First-principles data

PBE run on Bi1 Li1 O3 [R-3c] finished: calculated band gap Eg = 0.56 eV [measured: Bi1 Li1 O3 (Pccn): optical gap = 1.8 eV (diffuse reflectance)]
WC run on B2 Co1 Ni3 [Fmm2] finished: calculated band gap Eg = 0.00 eV
PBEsol run on O'3-NaNiO2 [C2/m], (100) surface, 5.0 Å film finished: calculated band gap Eg = 0.24 eV
HSE06@PBE run on MoSSe [Cm], sheet, 2 layers finished: calculated band gap Eg = 1.55 eV [measured: MoSSe (P3m1): band gap = 1.96 eV (film, 1 layer, 13 K, scanning tunnelling spectroscopy)]
HSE06 run on TiO2(B) [C2/m], (110) surface, 10.6 Å film finished: calculated band gap Eg = 4.43 eV [measured: TiO2 (TiO2 (B), C2/m): band gap = 3.0 eV (n-type)]
WC run on As2 Ni1, (111)-oriented film, about 10 Å thick, with Sb for the outermost As finished: calculated band gap Eg = 0.00 eV
r2SCAN run on Al2 As1 In2 Sb3 [Pm] finished: calculated band gap Eg = 0.24 eV
r2SCAN run on NaI [Fm-3m], (110) surface, 11.3 Å film finished: calculated band gap Eg = 3.89 eV [measured: bulk NaI (Fm-3m): band gap = 5.8 eV]
revPBE run on Cu2Al3 [P-3m1], (0001) surface, 15.2 Å film finished: calculated band gap Eg = 0.00 eV
PBE+D3(BJ) run on HfSeTe [P-3m1], sheet, 1 layer finished: calculated band gap Eg = 0.00 eV
HSE06@PBE run on alpha-SnS [Pnma] finished: calculated band gap Eg = 1.41 eV [measured: band gap = 1.08 eV (orthorhombic)]
PBEsol run on Pb5SeTe4 [I4/mmm], (110) surface, 9.6 Å film finished: calculated band gap Eg = 0.66 eV
PBE run on Al1 As2 Ga2 Sb1 [Cm], (010) face, 8.4 Å film finished: calculated band gap Eg = 0.97 eV
HSE06@PBE run on Hf1 S4 Sn1 [Imma], (110) face, 10.4 Å film finished: calculated band gap Eg = 1.88 eV
PBEsol+D3 run on H2 K1 N1 [P42/ncm], (100) face, 5.0 Å film finished: calculated band gap Eg = 2.40 eV
LDA run on Al1 O3 Sc1 [C2/m], (001) face, 6.4 Å film finished: calculated band gap Eg = 3.74 eV
optB88-vdW run on Ag1 Al3 Cu2 [C2], (100) face, 9.1 Å film finished: calculated band gap Eg = 0.00 eV
r2SCAN run on Ti4VN5 [Immm], (001) surface, 14.8 Å film finished: calculated band gap Eg = 0.00 eV
HSE06+D3(BJ) run on delafossite CuInO2 [R-3m], (11-20) surface, 8.4 Å film finished: calculated band gap Eg = 1.34 eV
PBE run on Cr1 O2, (001)-oriented film, about 7 Å thick (remark: doubtful: so small a gap may close between the k-points) finished: calculated band gap Eg = 0.10 eV
r2SCAN run on Pt2 Sn3 [P63/mmc], (0001) face, 6.5 Å film finished: calculated band gap Eg = 0.00 eV
LDA+U run on In1 O4 Ta1 [Cmcm] finished: calculated band gap Eg = 2.92 eV
LDA run on Al1 Ga1 In1 N3 [C2/m] finished: calculated band gap Eg = 1.18 eV
HSE06@PBE run on Ge1 S2 Sn1 [P21/m], 2D form, 2 layers finished: calculated band gap Eg = 1.21 eV
PBE0@PBE run on Ga1 In1 N2, (11-20)-oriented film, about 8 Å thick (on the ordered crystal's own axes) finished: calculated band gap Eg = 2.37 eV
LDA run on Cu1 Ta1 [R-3m], (11-20) face, 9.8 Å film finished: calculated band gap Eg = 0.00 eV
PBE0@PBE run on B3 ZnO finished: calculated band gap Eg = 3.06 eV [measured: band gap = 3.27 eV (zinc blende)]
HSE06+D3(BJ) run on rock-salt BaSe, (001) face, 13.1 Å film finished: calculated band gap Eg = 2.70 eV [measured: bulk BaSe (Fm-3m): band gap = 3.7 eV]
PBE run on Ba1 O6 Sr1 Ti1 Zr1 [Pmmm] finished: calculated band gap Eg = 2.35 eV
LDA run on TiSiC2 [P63mc], (10-10) surface, 14.0 Å film finished: calculated band gap Eg = 0.45 eV
PBE run on Ba1 Cl1 H1, (100)-oriented film, about 9 Å thick, with Pb for the outermost Ba finished: calculated band gap Eg = 2.24 eV
LDA run on O6 Sn1 Sr2 Ti1 [P4/mmm] finished: calculated band gap Eg = 2.64 eV